antifluorite Na2S (Fm-3m) by DFT (PBE) (remark: doubtful: it includes the strain energy of another functional's geometry) → formation energy -1.1 eV per atom [measured: formation enthalpy -364.8 kJ/mol (298 K)]
CdMnO2 (R-3m), -2.4% isotropic strain within the (0001) plane by DFT (PBEsol) → theoretical band gap 0.0 eV
ordered CdS0.6Se0.4 (R3m) by Stillinger-Weber (force field) → volume 26 Å³ per atom
YSc3InN5 (Cmcm) by revPBE (remark: doubtful: it includes the strain energy of another functional's geometry) → formation energy -1.4 eV per atom
GaP by optB88-vdW (remark: without LO-TO splitting) → highest zone-center phonon frequency 343 cm⁻¹ [measured: highest zone-centre phonon 364.8 cm⁻¹ (far-infrared ellipsometry)]
InBPAs (R3m) by DFT (r2SCAN) → lowest optical phonon at the zone centre (negative if imaginary) 76.61 cm⁻¹
bcc Fe (Im-3m) by DFT-LDA → net magnetic moment 1.9 μB per atom [measured: saturation moment per atom 2.22 μB (from saturation magnetisation)]
CuZnO2 (P3m1) by DFT (PBEsol) → density of states within about 0.2 eV of the Fermi level 0.658 states/eV per atom, mean Fermi velocity 2.167 10⁵ m/s, energy relative to the R3m structure 3.14 meV/atom
wurtzite MgTe, ε_biax = +2.4% in the (11-20) plane, all other strains zero by HSE06@PBE → theoretical smallest direct gap 2.844 eV [measured: unstrained MgTe (β, wurtzite, P63mc): band gap 3.49 eV (direct)]
MoTeSe, two-dimensional (2D) nanosheet by MACE-MPA-0 (machine-learned potential) (remark: without LO-TO splitting) → highest zone-center phonon frequency 300 cm⁻¹
Ta2Nb2WC5 (R-3m), +1% isotropic strain within the (0001) plane by DFT (r2SCAN) → energy relative to the unstrained cell 3.922 meV/atom, mean in-plane stress, positive in tension 5.951 GPa
Mg2ScNbO6 (P4/mmm) by r²SCAN+rVV10 → theoretical band gap 1.7 eV
CuBi2InSe5 (P3m1) by DFT (PBE) (remark: doubtful: it includes the strain energy of another functional's geometry) → formation energy -0.3 eV per atom
ScLuGa2O6 (P-3m1) by MACE-MPA-0 (machine-learned potential) → bulk modulus 168 GPa
Sn2GeSiO8 (Pm) by DFT (PBEsol) → mean electron effective mass 0.24 electron masses
LiCdC12 (P6/mmm) by PET-OMAD-S (machine-learned potential) → formation energy 0.0 eV per atom
In3GaSe3S (P3m1), +0.8% biaxial strain in the (0001) plane by HSE06@PBE → theoretical band gap 0.9 eV
CoNi3Si8 (Pmmm), uniaxially strained by +1.2% along [001] by DFT (PBEsol) → volume 13 Å³ per atom
Y2In3N5 (Immm) by PET-MAD-S 1.6 (machine-learned potential) → bulk modulus 161 GPa
In3Sb2As (P3m1) by SevenNet-l3i5 (machine-learned potential) → bulk modulus 40 GPa
PbSn4S5 (I4/mmm), +1.5% isotropic strain within the (001) plane by DFT (r2SCAN) → energy relative to the unstrained cell 5.161 meV/atom, mean in-plane stress, positive in tension 2.164 GPa
MgCd3Zn2O6 (P3m1), P3m1 order with 12% unlike pairs by MACE-MPA-0 (machine-learned potential) → formation energy -1.5 eV per atom
BN, two-dimensional (2D) nanosheet, isotropic in-plane strain of +2.4% by Tersoff (force field) → lowest optical phonon at the zone centre (negative if imaginary) 894.4 cm⁻¹
Cd3ZnSeTe3 (R3m) by PET-OMat-S (machine-learned potential) → formation energy -0.5 eV per atom